DFT results

* VPt<sub>7</sub>Si<sub>5</sub>Ge<sub>3</sub> (Pm): PET-OMat-S (machine-learned potential) V/N 16 Å^3/atom
* SnZrTi<sub>2</sub>O<sub>8</sub> (Pmm2), at 9 GPa: PBEsol a-axis lattice constant 3.423 Å, lattice constant b 3.445 Å, unit-cell parameter c 10.19 Å, crystallographic density D<sub>x</sub> 5.994 g/cm^3, average nearest-neighbor distance 1.963 Å, shortest Sn–neighbor distance in the first coordination shell 1.997 Å
* NaLi<sub>3</sub>H<sub>8</sub>N<sub>4</sub> (C2), at 3 GPa: r2SCAN lowest ω<sub>opt</sub>(Γ) (< 0 if imaginary) 57.79 cm⁻¹
* KPtS<sub>6</sub>I (P312), +0.75% biaxial strain in the (10-10) plane: PBE N(E) within ~0.2 eV of E<sub>F</sub> 0.837 states/eV per atom
* Ga<sub>6</sub>P<sub>4</sub>SbAs (Pm): PET-MAD-S 1.6+D3(BJ) (machine-learned potential) (remark: without LO-TO splitting) highest phonon wavenumber at q = 0 (without LO–TO splitting) 372 cm⁻¹
* Ag<sub>3</sub>Zn<sub>3</sub>CdSn (Pmm2), -1.6% biaxial strain in the (100) plane: MACE-MPA-0 (machine-learned potential) strain energy E<sub>s</sub> 2.086 meV atom⁻¹, average of the two in-plane principal stresses (tension taken as positive) -1.103 GPa
* Hf<sub>3</sub>Zr<sub>3</sub>AlPb (R-3): r2SCAN E<sub>form</sub> -0.2 eV atom⁻¹
* AsCl<sub>3</sub> (arsenic(III) chloride), sheet: PBE m<sub>e</sub>* 0.68 m0
* InS (indium monosulfide) (P-6m2), +3% biaxial strain in the (0001) plane: PET-MAD-S 1.6+D3(BJ) (machine-learned potential) V/N 27 Å^3/atom [experiment: unstrained InS (Pnnm): volume = 23.29 Å³/atom (diffraction)]
* TiGe (Fm-3m): r2SCAN V/N 17 Å^3/atom
* Hf<sub>2</sub>Nb<sub>3</sub>C<sub>2</sub>N<sub>3</sub> (R3m), at 6 GPa: PBEsol N(E) within ~0.2 eV of E<sub>F</sub> 0.310 states/eV per atom
* Ge<sub>2</sub>Bi<sub>2</sub>SeTe<sub>4</sub> (Cm), +1% biaxial strain in the (001) plane: HSE06@PBE calculated E<sub>g</sub> (direct) 0.559 eV
* BaSrHf2O6 (No. 225): PBEsol V/N 14 Å^3/atom
* TaVSi<sub>2</sub> (R-3m): MACE-MPA-0 (machine-learned potential) isotropic shear modulus μ (Hill approximation) 64.75 GPa, aggregate Young's modulus Y (VRH) 165.0 GPa, elastic constant C<sub>11</sub> 219.1 GPa, elastic constant C<sub>12</sub> 48.33 GPa, elastic constant C<sub>13</sub> 102.6 GPa, elastic constant C<sub>33</sub> 150.3 GPa
* alpha-tin (Fd-3m): LDA bulk modulus K 45 GPa [experiment: bulk modulus = 43 GPa (diamond cubic (alpha))]
* Hg4SSeTe2 (No. 160): Stillinger-Weber (force field) (remark: without LO-TO splitting) highest phonon wavenumber at q = 0 (without LO–TO splitting) 324 cm⁻¹
* Ni<sub>4</sub>Hg<sub>3</sub>Si<sub>3</sub> (Pm): PBEsol N(E) within ~0.2 eV of E<sub>F</sub> 0.294 states/eV per atom
* ordered CdS<sub>0.5</sub>Se<sub>0.5</sub> (P4/mmm): r2SCAN (remark: doubtful: so small a gap may close between the k-points) calculated VBM–CBM gap 0.1 eV
* ordered Zr<sub>0.25</sub>Ti<sub>0.75</sub>O<sub>2</sub> (Immm), -1% biaxial strain in the (001) plane: r2SCAN m<sub>e</sub>* 1.03 m0
* Ba<sub>3</sub>Ti<sub>2</sub>SnO<sub>9</sub> (Cmmm), +1.5% biaxial strain in the (010) plane, other dimensions held: PBEsol average nearest-neighbor distance 2.166 Å, shortest Ba–neighbor distance in the first coordination shell 2.762 Å, distance from barium to the furthest atom in its first coordination sphere 2.907 Å
* Pb<sub>6</sub>S<sub>5</sub>Se (C2/m), -1.5% biaxial strain in the (001) plane: PBEsol V/N 26 Å^3/atom
* Ga3AlIn2N6 (P31m), +1.5% uniaxial strain along [1-100]: PBEsol V/N 13 Å^3/atom
* BiPSe<sub>4</sub> (Cmcm): PBE0@PBE calculated VBM–CBM gap 1.8 eV
* In4HfZrSi2O14 (Cm): HSEsol calculated VBM–CBM gap 4.6 eV
* Li<sub>2</sub>TaVO<sub>6</sub> (P4/m), on the lattice of Li2TaNbO6: PBE calculated E<sub>g</sub> (direct) 0.830 eV
* antifluorite potassium selenide: PBEsol m<sub>e</sub>* 0.31 m0
* PbZrO2Se (P4/mmm): PBE m<sub>e</sub>* 0.14 m0
* Al<sub>3</sub>PAs<sub>2</sub> (Imm2): SevenNet-l3i5 (machine-learned potential) E<sub>form</sub> -0.6 eV atom⁻¹
* Cs4BiTaF12 (P-3m1): PBEsol calculated VBM–CBM gap 2.7 eV
* C15 LuNi<sub>2</sub>, +0.8% uniaxial strain along [001]: PET-OMAD-S (machine-learned potential) V/N 14 Å^3/atom [experiment: unstrained LuNi2 (Fd-3m): volume = 14.69 Å³/atom (diffraction)]
* ordered Hf<sub>0.5</sub>Ti<sub>0.5</sub>O<sub>2</sub> (P-4m2): r2SCAN a-axis lattice constant 3.476 Å, unit-cell parameter c 5.160 Å, crystallographic density D<sub>x</sub> 7.731 g/cm^3, average nearest-neighbor distance 1.976 Å, shortest Hf–neighbor distance in the first coordination shell 1.998 Å, distance from hafnium to the furthest atom in its first coordination sphere 1.998 Å [experiment: Hf0.5Ti0.5O2 (Pbcn): density = 7.21 g/cm³]
* NbSSe (R3m), +0.8% biaxial strain in the (0001) plane: PBE+D3(BJ) V/N 20 Å^3/atom